Calculated properties

Compound	Space group	System	Functional	Remark	Result	measured
SnGeSeTe	Pm	-	DFT (LDA)	-	formation energy per atom -0.2 eV atom⁻¹	-
monoclinic ordered BaI0.25Cl1.75	Pm, #6	neutral hydrogen in an interstitial position, 24 atoms per supercell, pure elements as reference	PET-OMat-S+D3(BJ) (machine-learned potential)	-	formation enthalpy 2.2 eV	-
rhombohedral ordered Ga0.5Al0.5P	R3m, #160	indium-for-aluminum substitution, 1 of 7 replaced	DFT-PBEsol	-	substitutional energy 0.5 eV	-
Nb2MoN3	Cmcm	-	DFT (LDA)	-	Debye temperature ΘD from the average sound velocity 732.8 K	-
trigonal Cd1 Mg1 S1 Te1	P3m1, #156	silver-for-cadmium substitution, 11.1% Ag-doped, at a (0001) biaxial strain of +1% (ordered structure's axes)	DFT-PBE	-	lattice constant a 4.427 Å; lattice parameter c 7.116 Å; average distance from the dopant site to its 4 nearest neighbors 2.706 Å; relative change in mean atomic volume 0.366 %	-
MnP-type ZrTe (100)	-	14.8 Å thick	DFT-PBE	-	workfunction 4.5 eV	-
Ti2AlC MAX phase	P63/mmc	-	PET-OMAD-S (machine-learned potential)	-	V/N 14 Å³ per atom	-
HfGe2	Cmcm	(001) surface, 9.3 Å film	DFT-PBE	-	workfunction 4.1 eV	-
trigonal C1 Ge2 Si3	P3m1, #156	neutral silicon on the carbon site, cell size N_atoms = 24	DFT-PBEsol	-	electronic DOS in a window of about ±0.4 eV centered on the Fermi energy 0.128 states/eV per atom	-
rhombohedral ordered AlP0.75As0.25 (11-20)	R3m, #160	3.9 Å thick	DFT-PBEsol	-	average distance from each atom to its closest neighbor 2.311 Å; film thickness (nucleus to nucleus) 2.609 Å; minimum nearest-neighbour distance 2.293 Å	-
PtTe	R-3m	-	DFT-PBE	doubtful: it includes the strain energy of another functional's geometry	formation energy per atom -0.2 eV atom⁻¹	-
LaTaO4	C2/m	-	DFT-PBEsol	-	V/N 17 Å³ per atom	LaTaO4 (Cmc21): volume 13.72 Å³/atom (diffraction)
lautite (CuAsS)	-	(001) slab, 10.7 Å thick	PBE+D4	-	computed VBM–CBM gap 0.0 eV	-
trigonal Al1 Ga1 In1 P3	P3m1, #156	neutral phosphorus on the gallium site, 24 atoms per supercell, pure elements as reference	r²SCAN+rVV10	doubtful: it includes the strain energy of another functional's geometry	formation enthalpy 2.9 eV	-
monoclinic B2 C2 La1	C2/m, #12	-	DFT-PBE	-	lattice constant a 7.639 Å; unit cell dimension b 7.639 Å; lattice parameter c 3.983 Å	-
ScSnSbTe4	R3m	sheet, 1 layer	rev-vdW-DF2	-	average distance from each atom to its closest neighbor 3.002 Å; vertical distance between the top and bottom atoms 10.89 Å; lattice constant a 4.284 Å	-
monoclinic ordered Si0.5Ge0.5	Cm, #8	indium-for-silicon substitution (site 4 of 5), 1 of 15 replaced	PET-OMAD-S (machine-learned potential)	-	substitutional energy 0.8 eV	-
hexagonal ZnS (11-20)	-	5.8 Å thick	DFT-PBE	-	EA 3.5 eV	ZnS (cubic, F-43m): electron affinity 3.9 eV (298 K)
hexagonal B1 N1	P-6m2, #187	two-dimensional structure, thickness of 3 layers	hybrid DFT (HSE06)	-	computed VBM–CBM gap 5.7 eV	B1 N1 (P-6m2): optical gap 5.83 eV (film, 1 layer, UV-vis absorption)
tetragonal B2 Fe1 Ni1 (100)	I-4m2, #119	5.9 Å thick	DFT-PBE	-	average distance from each atom to its closest neighbor 1.918 Å; film thickness (nucleus to nucleus) 4.349 Å; minimum nearest-neighbour distance 1.746 Å	-
tetragonal C2 Hf3 N1	I4/mmm, #139	-	PET-MAD-S 1.6 (machine-learned potential)	without LO-TO splitting	highest optical phonon frequency at Γ 599 cm⁻¹	-
Heusler ScCu2In	Fm-3m	Mn substituting for Cu, 1 in 16	DFT-PBEsol	-	electronic DOS in a window of about ±0.4 eV centered on the Fermi energy 0.438 states/eV per atom; spin polarisation near the Fermi level -11.66 %; total magnetization of the cell 3.531 μ_B; largest single-site spin moment (m_max) 3.093 μ_B	-
Hf7ZrC8	P4/mmm	-	PET-OMat-S (machine-learned potential)	-	Hill shear modulus 165.8 GPa; VRH Young's modulus 401.7 GPa; stiffness matrix element C11 485.3 GPa; stiffness matrix element C12 103.8 GPa; stiffness matrix element C13 105.9 GPa; stiffness matrix element C33 484.3 GPa	-
monoclinic Al2 Co1 Ni1 (001)	P21, #4	4.6 Å thick	DFT-PBE	-	workfunction 4.5 eV	-